Simulation summary

Compound	Space group	Case	Theory	Remark	Result	expt.
trigonal WTiS3Te	P3m1	-	HSE06+D3(BJ)	-	magnetic moment per atom 0.02 Bohr magnetons per atom	-
tetragonal CuAsN2	I-42d	-	GAM	-	single-crystal elastic constant C44 93.79 GPa; ν_H 0.282; v_L (polycrystal) 6.150 km s⁻¹; polycrystalline transverse sound velocity 3.387 km s⁻¹; Debye characteristic temperature from elastic data 493.3 K	-
monoclinic Cu4Ni	C2/m	-	DFT-r2SCAN	-	electron-phonon coupling parameter 0.092; conduction-electron mean free path at 300 K 35.41 nm	-
rhombohedral SiCl3	R-3	at 8 GPa	HSE06+D3	without LO-TO splitting	top zone-centre optical mode 670 cm^-1	-
orthorhombic Al4NP2As	Pmm2	+0.5% uniaxial strain along [001]	DFT-r2SCAN	-	volume per atom 17.9 Å³/atom	-
tetragonal sodium azide	I4/mcm	-	DFT-PBEsol	-	effective mass of electrons 0.98 mₑ	-
cubic K2YO6I	Fm-3m	-	MACE-MPA-0 (machine-learned potential)	-	wavenumber of the lowest-lying optical phonon at the Brillouin zone centre (negative if imaginary) 91.97 cm^-1	-
rhombohedral ordered Ga0.75Al0.25As0.75Sb0.25	R3m	+3.6% shear strain between [0001] and [1-100]	DFT-HSE06	-	calculated minimum direct band gap 0.660 eV; E(ε) − E(0) 3.805 meV per atom; shear stress τ 1.399 GPa	-
tetragonal Au2AgAl	P4/mmm	-	optB88-vdW	doubtful: it includes the strain energy of another functional's geometry	formation enthalpy -0.24 eV per atom	-
cubic ScFe	Pm-3m	-	DFT (LDA)	-	formation enthalpy -0.14 eV per atom	-
monoclinic Sr2CP2ClBr	Cm	-	DFT-PBEsol	-	calculated minimum direct band gap 1.558 eV	-
KCaBr3	Cmcm	-0.75% biaxial strain in the (001) plane	PBEsol+D3(BJ)	-	calculated VBM–CBM gap 4.31 eV	-
ScAl3N4	Amm2	-1% biaxial strain in the (010) plane	DFT-r2SCAN	-	cell length a 3.142 Å; b 6.437 Å; c-axis lattice parameter 8.922 Å; mass per unit volume 3.348 g/cm³; average nearest-neighbor distance 1.908 Å; shortest Sc–neighbor distance in the first coordination shell 2.014 Å	-
tetragonal Y3IrZn2	P4/mmm	-	DFT-HSE06	without LO-TO splitting	top zone-centre optical mode 186 cm^-1	-
trigonal MgZn2SeTe2	P3m1	-	DFT-HSE06	-	calculated minimum direct band gap 1.535 eV	-
orthorhombic RbPS3	Immm	-	DFT-PBEsol	-	cell length a 6.916 Å; b 8.477 Å; c-axis lattice parameter 9.229 Å; mass per unit volume 2.610 g/cm³; average nearest-neighbor distance 2.316 Å	a = 6.953 Å (single crystal, 223 K, single-crystal X-ray diffraction, on the paper's own axes)
tetragonal KNaZnTe2	I-4m2	-	PET-OMat-S (machine-learned potential)	-	wavenumber of the lowest-lying optical phonon at the Brillouin zone centre (negative if imaginary) 45.59 cm^-1	-
L12 Fe3Pt	-	+1.2% biaxial strain in the (110) plane	DFT-HSE06	-	magnetic moment per atom 2.45 Bohr magnetons per atom	unstrained Fe0.75Pt0.25 (Pm-3m): saturation moment per atom = 2.15 μB
orthorhombic BeCdSe2	Pna2_1	-	OFR2	doubtful: it includes the strain energy of another functional's geometry	formation enthalpy -0.75 eV per atom	-
Ba2SnGe	Amm2	+0.75% biaxial strain in the (001) plane	HSEsol	-	volume per atom 35.5 Å³/atom	-
monoclinic silver(I) carbonate	P2_1/m	-1.5% biaxial strain in the (010) plane	DFT-r2SCAN	-	wavenumber of the lowest-lying optical phonon at the Brillouin zone centre (negative if imaginary) 19.22 cm^-1	-
monoclinic TaSn3S5Te3	Pm	-	rVV10	-	formation enthalpy -0.44 eV per atom	-
K3LiO2	Ibam	-	SevenNet-l3i5 (machine-learned potential)	-	volume per atom 20.6 Å³/atom	-
tetragonal BaCuGaSi2	I-4m2	-	DFT-HSE06	-	calculated VBM–CBM gap 0.00 eV	-
rhombohedral Hf3TeSe8	R-3m	-	DFT (LDA)	-	effective mass of electrons 0.41 mₑ	-
monoclinic magnesium metastannate	P2_1/m	-2.4% uniaxial strain along [010]	rigid-ion Morse (force field)	-	volume per atom 12.9 Å³/atom	-
rhombohedral Pb3CdS2Se2	R3m	-	DFT-HSE06	-	wavenumber of the lowest-lying optical phonon at the Brillouin zone centre (negative if imaginary) 35.73 cm^-1	-
WC-type ruthenium monoboride	-	-	optB88-vdW	-	volume per atom 10.3 Å³/atom	-
GaAl2BSb4	Amm2	-	WC	-	formation enthalpy 0.12 eV per atom	-
VTa2W3	P4/mmm	-	DFT-HSE06	doubtful: it includes the strain energy of another functional's geometry	formation enthalpy -0.06 eV per atom	-
trigonal ScCuS2	P3m1	-	DFT-r2SCAN	-	volume per atom 18.1 Å³/atom	volume = 18.40 Å³/atom (diffraction)
tetragonal ScRhPt2	P4/mmm	-	HISS	-	Debye characteristic temperature from elastic data 384.3 K	-